At the r2SCAN-L level, Al3Zr [P4/mmm] shows a ΔH<sub>f</sub> of -0.15 eV/atom. Experiment gives Al3Zr (I4/mmm) a formation enthalpy of -0.5079 eV/atom (Knudsen effusion).
At the PBEsol+DMFT level, triiron aluminide [Fm-3m, #225] ((111) in-plane biaxial strain of +1.2%) shows a long-time d-shell moment in the paramagnet (maximum over sites) of 2.315 μB and a largest unscreened (instantaneous) d-shell local moment of 2.611 μB.
At the WC level, AlBN<sub>2</sub> [Pmc2<sub>1</sub>, #26] ((001) in-plane biaxial strain of +1%) shows a computed minimum direct band gap of 4.492 eV.
According to GGA-PBEsol, InGa2P3 [Imm2] has a computed minimum direct band gap of 1.215 eV.
At the PBEsol+D3(BJ)+SOC level, Mg3PCl3 [Pm-3m] (remark: doubtful) shows a m<sub>h</sub>* (harmonic average over directions) of 0.655 m0.
At the GGA-PBEsol level, CsNdS<sub>2</sub> [P6<sub>3</sub>/mmc, #194] (pressure: 3 GPa) shows a unit-cell edge length a of 4.067 Å, a lattice constant c of 15.50 Å, a mass per unit volume of 5.104 g/cm³, a mean distance to the closest neighbouring atom of 2.917 Å, a minimum first-shell distance around S of 2.768 Å and a longest S–neighbour distance in the first coordination sphere of 2.768 Å. Measurements on CsNdS2 (P63/mmc) at ambient pressure find a = 4.205 Å.
At the r²SCAN level, GeMgN<sub>4</sub>Sc<sub>2</sub> [I-42m, #121] shows an average volume per atom of 13.2 Å3/atom.
At the HSE06 level, CaGe<sub>3</sub>Ir [I4mm, #107] shows a computed E<sub>gap</sub> of 0.00 eV.